Simulation summary

Compound, Space group, System, Theory, Remark, Result, experimental value
Al₂PAs, "Pmn2₁, orthorhombic", [010] axis strained uniaxially by -2.4%, PBEsol, -, volume 21.4 Å³/atom, -
B3AlP3As, Pmm2, -, r²SCAN+rVV10, -, calculated minimum direct energy gap 0.255 eV, -
CO2, P42/mnm, at 2 GPa, HSE06+D3, without LO-TO splitting, highest optical phonon frequency at Γ 2436 cm^-1, "CO2 (alpha-CO2 (cubic), Pa-3): highest zone-centre phonon = 2344 cm⁻¹ (film, 65 K, infrared transmission spectroscopy)"
Pb₅CdSeTe₅, "P3m1, trigonal", (0001) in-plane biaxial strain of -0.8%, HSE06, -, lattice strain Δd/d0 of the (0001) planes 0.780 %, -
MnFe₅Al₄, "P4/mmm, tetragonal", -, PBEsol+DMFT, -, calculated Eg 0.00 eV, -
Ti3MoAl2, Cmmm, "+3% biaxial strain in the (100) plane, other dimensions held", r2SCAN, -, calculated Eg 0.00 eV, -
Pd₂AuAgSn₄, "P3̄m1, trigonal", lattice fixed to that of Pd₂AuCuSn₄, r2SCAN, -, electronic DOS in a window of about ±0.2 eV centered on the Fermi energy 0.351 states/eV per atom, -
Ga₅N₂P₂As, "C2, monoclinic", "ordered, space group C2", PET-OMat-S+D3(BJ) (machine-learned potential), -, isotropic aggregate VP 5.876 km s⁻¹; S-wave velocity of the polycrystalline material 3.314 km s⁻¹; Debye temperature derived from elastic moduli 429.3 K, -